Simulation summary

LAK gives TaNbCN (P4/mmm) a near-Fermi-level density of states (DOS, window half-width ≈ 0.2 eV) of 0.393 states/eV per atom and a ⟨v_F⟩ of 8.658 10⁵ m/s.

SevenNet-0 (machine-learned potential) gives TaNb5C6 (P-6) ((0001)-plane biaxial strain: +1%) a mean atomic volume of 12.5 Å3/atom.

PBE0 predicts that ordered Sn0.5Ge0.5O2 (I4_1md) has a computed E_g of 3.60 eV.

SevenNet-0 (machine-learned potential) gives ReSTe (P-3m1) (remark: doubtful: it includes the strain energy of another functional's geometry) a formation energy from the elements of -0.03 eV atom⁻¹.

rigid-ion Morse (force field) predicts that Li8GeO6 (P6_3cm) (uniaxial [1-100] strain of -1%) has a mean atomic volume of 9.5 Å3/atom. Experiment gives unstrained Li8GeO6 (P63cm) a volume of 9.37 Å³/atom (diffraction).

r²SCAN predicts that ordered Sn0.5Ge0.5Pb3 (Amm2) (remark: doubtful) has a near-Fermi-level density of states (DOS, window half-width ≈ 0.2 eV) of 0.438 states/eV per atom.

GGA-PBEsol gives SrCaTi2O6 (Fm-3m) (remark: doubtful) a directionally averaged hole effective mass (harmonic mean) of 1.126 mₑ.

GW (G₀W₀@PBE) gives PbTiO3 (Pm-3m) (lattice fixed to that of PbHfO3) a computed E_g^dir of 2.709 eV.

GGA-PBEsol gives Al4NAs3 (R3m) (lattice fixed to that of Ga4NAs3) a computed E_g of 0.00 eV.

MACE-MPA-0 (machine-learned potential) predicts that PdMg2Zn (P4/mmm) (remark: without LO-TO splitting) has a top zone-centre optical mode of 258 cm⁻¹.

GGA-PBE predicts that Zn3P2 (Ia-3) ((001)-plane biaxial strain: +2%) has a density of 4.464 g/cm³, an avg. NN distance r_NN of 2.390 angstrom, a minimum distance from Zn to its nearest neighbors of 2.371 angstrom, a distance from zinc to the furthest atom in its first coordination sphere of 2.760 angstrom and an out-of-plane strain ε_⊥ for the (001) orientation of -1.929 %. Measurements on unstrained Zn3P2 (tetragonal, P42/nmc) find a density of 4.54 g/cm³ (calculated from unit cell).

GGA-PBE predicts that HfZr2NbO8 (P-4m2) (external pressure of 12 GPa) (remark: doubtful) has a near-Fermi-level density of states (DOS, window half-width ≈ 0.4 eV) of 0.257 states/eV per atom.